Computed values

When B6N5As (Cm, #8) is calculated with PBE+D3, the cell volume per atom is 12 Å³ per atom. We ran optB88-vdW on 2H-SiC (P63mc) (remark: doubtful: it includes the strain energy of another functional's geometry) and found that its energy per atom referenced to the R3m structure is 6.83 meV atom⁻¹. We ran PBE+rVV10L on LiLa2RuO6 (P21/c) and found that its calculated energy band gap is 0.4 eV. We ran PBEsol on layered perovskite Sr2TiO4 ((100) biaxial strain, ε = -0.75%) and found that its cell volume per atom is 13 Å³ per atom. As measured, unstrained Sr2TiO4 (I4/mmm) has a volume of 13.58 Å³/atom (diffraction). We ran rev-vdW-DF2 on MoTiSSe3 (P3m1) (at 3 GPa) and found that its a-axis lattice constant is 3.345 Å, its c-axis lattice parameter is 11.70 Å, its density ρ is 6.048 g/cm^3, its nearest-neighbor distance averaged over all atoms is 2.494 Å and its average nearest-neighbor distance at the 6-coordinate Mo site is 2.551 Å. We ran SevenNet-l3i5 (machine-learned potential) on LuYZrTa (Pmm2, #25) and found that its cell volume per atom is 25 Å³ per atom. When cubic AlSb is calculated with HSE06@PBE, the calculated direct gap Eg,dir is 1.935 eV. Experiment gives it a smallest direct gap of 2.39 eV (extrapolated to 0 K). We ran LDA (VWN)+U on Na2NiO2 (P-3m1, #164) and found that its magnetic moment is 0.3 Bohr magnetons per atom.